Calculated properties

Ga2InPAs2 in P3m1, -3% biaxial strain in the (0001) plane by GFN1-xTB (tight binding) -> energy relative to the unstrained structure 17.25 meV atom⁻¹, average in-plane stress (σ_xx + σ_yy)/2 (tensile > 0) -3.978 GPa
Zr5MnSb3 in P63/mcm, ferromagnetic by r2SCAN meta-GGA -> lattice constant a 8.670 Å, lattice parameter c 5.842 Å, mass density 7.652 g/cm^3, mean NN distance 2.857 Å
AlNi2Cu5 in C2/m by DFT (PBEsol) -> formation energy -0.14 eV atom⁻¹
Ca2LuCo7P3 in I-4m2 by DFT (PBEsol) (remark: without LO-TO splitting) -> highest phonon wavenumber at q = 0 (without LO–TO splitting) 434 cm-1
SnHfS2Se2, sheet by HSEsol -> electron affinity χ 6.28 eV
C5H7N3O3 in P21/c by rVV10 -> frequency of the lowest Γ-point optical mode (negative values denote imaginary frequencies) 28.20 cm-1
NbMoCo in P2/m by r2SCAN meta-GGA -> density of states within about 0.4 eV of the Fermi energy 1.016 states/eV per atom
VIn3O6 in R3, collinear AFM, moments changing sign from one (10-11) plane to the next by DFT (PBEsol) (remark: doubtful: the average over energy may be far from the value at the Fermi level itself, and can even change the other way) -> density of states within about 0.4 eV of the Fermi energy 0.398 states/eV per atom
C7H3F2N in P21/m, at 3 GPa by r²SCAN+D3(BJ) -> atomic volume 9.7 Å³/atom [experimental value: C7H3F2N (P21/m) at ambient pressure: volume = 11.80 Å³/atom (172 K, diffraction)]
CuAuInAlTe4 in I-4, (110) plane strained biaxially by +0.8% by HISS -> atomic volume 30.2 Å³/atom
Al4B2N4AsP in Cm by mBEEF (remark: doubtful: it includes the strain energy of another functional's geometry) -> formation energy -0.89 eV atom⁻¹
Nb4ReMo in Cmmm, at 1.5 GPa by PET-OMat-S (machine-learned potential) -> atomic volume 17.1 Å³/atom
Sb2Te3 (diantimony tritelluride) in P21/m by rev-vdW-DF2 -> atomic volume 34.4 Å³/atom [experimental value: Sb2Te3 (R-3m): volume = 31.24 Å³/atom (diffraction)]
scheelite-type lutetium vanadate, [100] axis strained uniaxially by +2.4% by DFT (PBEsol) (remark: doubtful) -> directionally averaged hole effective mass (harmonic mean) 1.931 m0
Co3Ni in P-6m2, +1% biaxial strain in the (0001) plane by rSCAN -> atomic volume 10.7 Å³/atom
tetradymite-type Sb2SeTe2 in R-3m by SCAN+rVV10 -> atomic volume 30.7 Å³/atom [experimental value: volume = 30.32 Å³/atom (302 K, diffraction)]